Simulation summary

| Compound | Symmetry | lab value | Theory | Mean atomic volume [Å³ per atom] |
|---|---|---|---|---|
| CaAl<sub>2</sub>PtPb | Fmm2 | - | DFT-r2SCAN | 21.8 |
| rock-salt BaTe | Fm-3m | volume = 42.62 Å³/atom (diffraction) | DFT-PBEsol | 41.8 |